Computed values

Measurements on KEuPdO3 (C2/m) find a volume of 15.13 Å³/atom (294 K, diffraction). DFT (PBEsol) gives KEuPdO3 (space group C2/m) a mean atomic volume of 15.0 Å3/atom.
Experiment gives AgInS2 (I-42d) a volume of 24.16 Å³/atom (diffraction). WC gives chalcopyrite AIS a mean atomic volume of 24.2 Å3/atom.
r2SCAN meta-GGA predicts that BaSrIrAl (space group Cm) has a mean atomic volume of 35.2 Å3/atom.
rVV10 gives Al5GaSe6 (space group Cm) (remark: doubtful: it relaxed to a cell whose proportions differ from the given one's by over 8%) a mean atomic volume of 25.8 Å3/atom.
r²SCAN+D3(BJ)-ATM gives AgBi3Te4 (space group I4/mmm) a mean atomic volume of 31.4 Å3/atom.
mBEEF predicts that CaBi2O4 (space group C2/m) has a mean atomic volume of 18.0 Å3/atom.
PET-MAD-S 1.6 (machine-learned potential) gives HfTa2MoC3 (space group Cm) a mean atomic volume of 12.3 Å3/atom.
MACE-MPA-0 (machine-learned potential) gives Ba2InGaO5 (space group Ima2) a mean atomic volume of 16.5 Å3/atom.
SevenNet-0 (machine-learned potential) predicts that LaY5Ir2O14 (space group C2/m) has a mean atomic volume of 13.4 Å3/atom.
DFT (PBEsol) gives Y5AgSe4 (space group C2/m) a mean atomic volume of 23.4 Å3/atom.
mBEEF predicts that Ca2CdSbBr3 (space group P4/mmm) has a mean atomic volume of 32.6 Å3/atom.
r2SCAN meta-GGA gives BaSrNiPtPb6 (space group Amm2) a mean atomic volume of 28.7 Å3/atom.
HSE06 hybrid DFT gives Cd4ZnS5 (space group Imm2) a mean atomic volume of 24.3 Å3/atom.
SevenNet-l3i5 (machine-learned potential) gives LaAgZn2 (space group Pnma) a mean atomic volume of 21.6 Å3/atom.
r2SCAN meta-GGA gives Pb4SnSe4Te (space group Cm) a mean atomic volume of 30.0 Å3/atom.
vdW-DF2 predicts that Ni6InPdSn3Sb (space group Pmm2) has a mean atomic volume of 18.9 Å3/atom.